Within DFT-HSE06, antifluorite Rb2O in Fm-3m (at 2 GPa) is found to have a computed minimum direct band gap of 3.659 eV.

trigonal TiMoReS6 in P3m1 was studied in PBEsol+SOC, where its magnetic moment equals 0.03 μ_B/atom.

monoclinic HfNb2MoC4 in C2/m (-1.5% strain applied along the [001] axis) was studied in MS-PBEl, where its average volume per atom equals 11.1 A^3/atom.

Within DFT-r2SCAN, NaNbO3 in Pm-3m (at 8 GPa) is found to have an average volume per atom of 11.9 A^3/atom. Experiment gives NaNbO3 (Pm-3m) at ambient pressure a volume of 12.24 Å³/atom (diffraction).

Within DFT-HSE06, hexagonal indium bismuthide in P-6m2 (+2% strain applied along the [0001] axis) (remark: doubtful: it relaxed to a cell whose proportions differ from the given one's by over 8%) is found to have a N(E) within ~0.2 eV of EF of 0.447 states/eV per atom, a mean magnitude of the group velocity on the Fermi surface of 12.01 10⁵ m/s, a strain energy per atom of 3.508 meV per atom and a tension-positive uniaxial stress of 1.516 GPa.

hexagonal TlRbLa2O4 in P-6m2 was studied in optB88-vdW, where its E_f equals -2.78 eV per atom.

Within DFT (LDA), UMn2 in Cmcm is found to have a computed electronic band gap of 0.00 eV. As measured, UMn2 (MgCu2 type, Fd-3m) has a band gap of 0 eV (metallic, no gap).

tetragonal FeNiGa2 in P4/mmm was studied in DFT (LDA) (remark: doubtful: it includes the strain energy of another functional's geometry), where its E_f equals -0.37 eV per atom.

cubic Ge7C in P-43m was studied in MACE-MPA-0 (machine-learned potential), where its average volume per atom equals 19.9 A^3/atom.

cubic indium germanate (uniaxial strain ∥ [110]: +2.4%, transverse dimensions constant) was studied in DFT-HSE06, where its computed electronic band gap equals 2.89 eV. In the lab, unstrained In2Ge2O7 (C2/m) shows a band gap of 4.43 eV.

Within r2SCAN+SOC, orthorhombic Hf2WSi2Ge in Cmmm is found to have a N(E) within ~0.2 eV of EF of 0.533 states/eV per atom.

Within DFT-r2SCAN, cubic TiTa2Mo in F-43m is found to have a bulk modulus of 191 GPa.

Within DFT-r2SCAN, tetragonal Mn4CoAl5 in P4/mmm (biaxial ε∥ = +0.5%, (001) plane) is found to have a strain perpendicular to the (001) plane of -0.634 %.

monoclinic Ba2YLuAu2Te6 in C2/m was studied in PET-OMat-S (machine-learned potential), where its average volume per atom equals 32.5 A^3/atom.

orthorhombic Cu2CdSnTe4 in Pmm2 was studied in DFT-r2SCAN, where its reflectivity R(λ = 589 nm) equals 28.71 %, its index of refraction at 589 nm equals 3.032, its extinction coefficient κ (λ = 589 nm) equals 0.869, its index of refraction at 193 nm equals 1.515 and its extinction coefficient κ (λ = 193 nm) equals 2.215.

orthorhombic Tl3NbP2Cl2 in Fmm2 was studied in rev-vdW-DF2, where its average volume per atom equals 29.7 A^3/atom.